DFT results

Bi2CuLu (P4/nmm)
functional: SG4
theoretical electronic band gap: 0.00 eV

AlV3 (Pm-3n)
functional: HISS
theoretical electronic band gap: 0.00 eV
expt.: band gap = 0 eV (A15, a metal, no gap)

B2 AlRu, (110) biaxial strain, ε = -0.8%
functional: DFT-r2SCAN
theoretical electronic band gap: 0.00 eV
expt.: unstrained AlRu (Pm-3m): band gap = 0 eV (metallic, no gap)

SnCd2Se3S (Cm), +2.4% uniaxial deformation along [001]
functional: B3PW91
theoretical electronic band gap: 2.43 eV

VRh (P4/mmm), at 6 GPa
functional: DFT-HSE06
theoretical electronic band gap: 0.00 eV

θ-Al2Cu (I4/mcm), +2.4% biaxial strain in the (100) plane
functional: BEEF-vdW
theoretical electronic band gap: 0.00 eV
expt.: unstrained Al2Cu (Al2Cu type, I4/mcm): band gap = 0 eV (a metal, no gap)

HfCuPb (P63/mmc)
functional: DFT-HSE06
theoretical electronic band gap: 0.00 eV

InScN2 (P-6m2)
functional: DFT (LDA)
theoretical electronic band gap: 0.29 eV

Cu5AgNi2 (C2/m)
functional: HISS
theoretical electronic band gap: 0.00 eV

CuNiCoW (Pmmm)
functional: DFT (LDA)
theoretical electronic band gap: 0.00 eV

Hf3ZrNi4Ga2Sb2 (C2), +2.4% uniaxial strain along [001], other dimensions held
functional: DFT-HSE06
theoretical electronic band gap: 0.56 eV

RuKF6 (R-3)
functional: DD-r2SCANH
theoretical electronic band gap: 6.92 eV

Ti6Ge2Si (P-62m)
functional: DFT-HSE06
theoretical electronic band gap: 0.00 eV

ZnNiPt2 (I4/mmm), FM ordering
functional: OFR2
theoretical electronic band gap: 0.00 eV

Cd2ZnS2Te (P3m1), +0.75% uniaxial strain along [1-100]
functional: HSE12s
theoretical electronic band gap: 0.56 eV

Na2SrSnSe4 (I-42m)
functional: evGW@r2SCAN
theoretical electronic band gap: 3.80 eV